Calculated properties

Formula  Space group  Case  Functional  Result  experiment
15R-SiC  R3m, rhombohedral  uniaxial [1-100] strain of +1.6%  PET-OMAD-S (machine-learned potential)  volume 10.5 Å³ per atom  unstrained SiC (P3m1): volume = 10.33 Å³/atom (diffraction)
Ru6Al2GaB6  C2/m, monoclinic  -  PBEsol  density of states N(E) averaged over approximately E_F ± 0.4 eV 0.326 states/eV per atom  -
ordered SnPb3Se3Te0.5S0.5  Imm2, orthorhombic  -  PET-OMat-S (machine-learned potential)  volume 30.0 Å³ per atom  -
NaLiTlPO4  I-4, tetragonal  -  HSE06  calculated band gap 4.79 eV  -